Calculated properties

[AM05] La4BiSb (#63) (remark: doubtful: it includes the strain energy of another functional's geometry): energy relative to the I4mm order = 2.100 meV/atom
[Buckingham (force field)] anatase TiO2 (I41/amd), +1.2% uniaxial strain along [001] (remark: without LO-TO splitting): highest zone-center phonon = 829 cm⁻¹; vs observed: unstrained TiO2 (anatase, I41/amd): highest zone-centre phonon 639 cm⁻¹ (powder, Raman)
[PET-OMAD-S (machine-learned potential)] Lu2In3Sn3 (#25): shear modulus (Hill average) = 16.65 GPa, Young's modulus (Hill average) = 45.83 GPa
[PBEsol] InAlO3 (#161), +1.5% biaxial strain in the (0001) plane: calculated smallest direct gap = 2.055 eV
[PBEsol] In2GaAlAs4 (Pmm2), +3.6% biaxial strain in the (010) plane: energy relative to the unstrained cell = 23.31 meV/atom, mean in-plane stress, positive in tension = 4.013 GPa
[PBE] Fe9PtSn2 (#65): density of states within about 0.4 eV of the Fermi level = 0.880 states/eV per atom, spin polarisation near the Fermi level = -35.85 %, largest spin moment on one atom = 2.342 μB
[SevenNet-l3i5 (machine-learned potential)] TlAu7O4 (C2/m): shear modulus (Hill average) = 7.34 GPa, Young's modulus (Hill average) = 21.11 GPa, Poisson's ratio (Hill average) = 0.438, longitudinal speed of sound in a polycrystal = 2.360 km/s, transverse speed of sound in a polycrystal = 0.783 km/s, elastic Debye temperature = 99.33 K
[SevenNet-l3i5 (machine-learned potential)] Mn3Ni3Ge2 (#166): elastic constant C44 = 45.42 GPa, Poisson's ratio (Hill average) = 0.392, longitudinal speed of sound in a polycrystal = 4.816 km/s, transverse speed of sound in a polycrystal = 2.028 km/s, elastic Debye temperature = 302.7 K
[HSE06] SnMoTe4, sheet (remark: doubtful: this k-mesh is coarse for a metal): work function = 5.0 eV
[PBEsol] ordered AlP0.875As0.125 (#8), on the lattice of Ga8P7As: hole mass (harmonic mean over directions) = 0.236 m_e
[PBEsol] VCoSi (Pnma), -1.5% biaxial strain in the (001) plane: calculated band gap = 0.0 eV
[LDA] GaP2N3 (#63) (remark: doubtful: it includes the strain energy of another functional's geometry): formation energy = 0.0 eV per atom
[PBE] K2PbSnICl5 (#47): hole mass (harmonic mean over directions) = 0.145 m_e
[PET-OMAD-S (machine-learned potential)] PbSi2N4 (#9): volume = 12 Å³ per atom
[SevenNet-0 (machine-learned potential)] ordered Mg0.25Zn0.75O (#8), +2% uniaxial strain along [001]: energy relative to the unstrained cell = 1.748 meV/atom, uniaxial stress, positive in tension = 2.306 GPa
[CHGNet 0.3.0 (machine-learned potential)] orthorhombic PbHfO3 (#55), -0.5% uniaxial strain along [010]: energy relative to the unstrained cell = 0.179 meV/atom, uniaxial stress, positive in tension = -0.800 GPa
[MACE-MPA-0 (machine-learned potential)] CoPdSi4 (#141): formation energy = -0.3 eV per atom
[PBE+U] MgFe3Hg3O8 (#12): formation energy = -1.2 eV per atom
[PBEsol] CsBiMo2O8 (#164): bulk modulus = 23 GPa
[PBE] ordered Cd0.5Zn0.5PtF6 (#2), -4.5% biaxial strain in the (001) plane: calculated smallest direct gap = 2.027 eV
[PBE] Bi4SeTe5, sheet (remark: doubtful): ionization energy = 5.6 eV
[r2SCAN] ordered Hg0.5Zn0.5S0.625Se0.375 (#8), +3% uniaxial strain along [100]: calculated smallest direct gap = 0.558 eV
[PBE0] InGaN2 (P-4m2): calculated band gap = 2.0 eV; vs observed: In0.5Ga0.5N (alloy, wurtzite, P63mc): band gap 1.75 eV (film, 295 K, optical absorption)
[PBE+D3(BJ)] ordered In0.5Ga0.5Te (#187): elastic constant C33 = 32.91 GPa, elastic constant C44 = 10.89 GPa
[SevenNet-l3i5 (machine-learned potential)] GaBCO, freestanding sheet: lowest optical phonon at the zone centre (negative if imaginary) = 64.97 cm⁻¹
[PET-MAD-S 1.6 (machine-learned potential)] ordered In0.5Al0.5N (#122): volume = 13 Å³ per atom
[WC] ordered Mg0.25Cd0.25Zn0.5O (#156): electron effective mass = 0.14 electron masses
[PBE+D3(BJ)] HfSn3S8 (#12), +0.5% biaxial strain in the (100) plane: volume = 23 Å³ per atom
[GFN1-xTB (tight binding)] ordered In0.5Ga0.5P (#156): volume = 24 Å³ per atom
[PBE] InAl5 (#12), +3% uniaxial strain along [001]: density of states within about 0.2 eV of the Fermi level = 0.417 states/eV per atom, energy relative to the unstrained cell = 1.311 meV/atom, uniaxial stress, positive in tension = 0.355 GPa
[MACE-MPA-0 (machine-learned potential)] CaRu2SnO6 (R32): volume = 12 Å³ per atom
[PBEsol] MgY4ScOs2 (#166), at 4.5 GPa: calculated band gap = 0.0 eV